Sr2MgSn3 [Cm] / DFT (PBEsol) / Debye temperature from elastic constants 200.1 K
Pd$_{2}$MnGa [Fm$\bar{3}$m], fixed Co$_{2}$MnGa cell / PBEsol+DMFT / calculated E$_{gap}$ 0.00 eV
Sc$_{5}$Mn$_{4}$Pd [P4/mmm] / r2SCAN meta-GGA / net spin moment 1.32 Bohr magnetons per atom
Ag$_{8}$In$_{2}$SnPbSb$_{4}$ [Cmmm] / HSEsol / atomic volume 22.6 A^3/atom
Sc4Pt2PdNi [R-3m], at 8 GPa / r2SCAN meta-GGA / atomic volume 16.4 A^3/atom
HfZr$_{3}$Se$_{6}$Te$_{2}$ [P3m1], 3 GPa / HSE06+D3(BJ) / calculated E$_{gap}$ 0.00 eV
TiSnVS6 [P-31c] / HSE06 hybrid DFT / net spin moment 0.11 Bohr magnetons per atom
SrP$_{2}$ [P2$_{1}$/m] / r2SCAN meta-GGA / atomic volume 23.0 A^3/atom
Sc$_{2}$CdGa$_{2}$ [P4/mbm] / optB88-vdW / DOS near E$_{F}$ (about ±0.2 eV) 0.662 states/eV per atom
Cr$_{4}$InTe$_{8}$ [F$\bar{4}$3m], parallel (FM) spin order / WC / net spin moment 0.85 Bohr magnetons per atom
TaVNi6 [Pmm2], +3.6% biaxial strain in the (010) plane / SOGGA / calculated E$_{gap}$ 0.00 eV
Hf$_{2}$TiSe$_{3}$Te$_{3}$ [P3m1] / rev-vdW-DF2 / DOS near E$_{F}$ (about ±0.2 eV) 0.306 states/eV per atom
GdHgGa [P63/mmc], +1% uniaxial strain along [1-100] / DFT (PBEsol) / cell parameter a 4.645 Å / unit-cell parameter c 7.100 Å / density 10.77 g/cm^3 / mean nearest-neighbour (NN) spacing 2.846 Å / d$_{min}$(Ga–first shell) 2.668 Å / longest Ga–neighbour distance in the first coordination sphere 2.685 Å
Ti$_{7}$AlN$_{2}$ [Fm$\bar{3}$m] / DFT (PBEsol) / bulk elastic modulus 174 GPa
GeBiSe$_{3}$ [R$\bar{3}$] / rev-vdW-DF2 / atomic volume 27.8 A^3/atom
Pb$_{7}$Se$_{3}$Te$_{4}$ [R$\bar{3}$m], ordered R$\bar{3}$m structure with 14% unlike-atom pairs / MACE-MPA-0 (machine-learned potential) / E − E(R3m ordering) 0.521 meV per atom
RhCo$_{3}$Ni$_{2}$Cu$_{6}$ [I4/mmm] / HISS / DOS near E$_{F}$ (about ±0.4 eV) 0.197 states/eV per atom / spin polarization P close to the Fermi level 4.03 % / maximum local spin moment 2.623 μ_B
GeS$_{2}$ [P4$_{1}$2$_{1}$2] / GW (G0W0@HSE06) / calculated E$_{gap}$ 3.65 eV; vs experiment: GeS2 (amorphous): optical gap 3.07 eV
PtCo$_{2}$PdNi$_{4}$ [Pmmm] / MACE-MPA-0 (machine-learned potential) / G$_{H}$ 97.64 GPa / VRH-averaged elastic modulus E 252.4 GPa / Poisson's ratio (Voigt–Reuss–Hill average) 0.292 / longitudinal sound speed in the polycrystalline material 5.479 km/s / isotropic aggregate V$_{S}$ 2.967 km/s / Debye temperature from elastic constants 427.7 K
CeCuPb [P6$_{3}$/mmc] / r2SCAN meta-GGA (remark: doubtful: it relaxed to a cell whose proportions differ from the given one's by over 8%) / ΔE$_{f}$ -0.46 eV atom⁻¹
triclinic tetrathiafulvalene (C$_{6}$H$_{4}$S$_{4}$), 1.5 GPa / HSE06+D3(BJ) / frequency of the lowest Γ-point optical mode (negative values denote imaginary frequencies) 32.02 cm⁻¹
SrBiFeZrO$_{6}$ [R3] / r2SCAN meta-GGA (remark: not the ground state) / G$_{H}$ 62.13 GPa / VRH-averaged elastic modulus E 160.2 GPa / second-order elastic constant C$_{11}$ 242.2 GPa / second-order elastic constant C$_{12}$ 119.3 GPa / second-order elastic constant C$_{13}$ 65.56 GPa / second-order elastic constant C$_{33}$ 183.2 GPa
Nb$_{2}$Se [P4/nmm], +1% (001) biaxial strain / rVV10 / atomic volume 20.1 A^3/atom; vs experiment: unstrained Nb2Se (C2/m): volume 18.51 Å³/atom (diffraction)
TiIr$_{2}$Ni [I$\bar{4}$m2] / DFT (PBEsol) / frequency of the lowest Γ-point optical mode (negative values denote imaginary frequencies) 88.10 cm⁻¹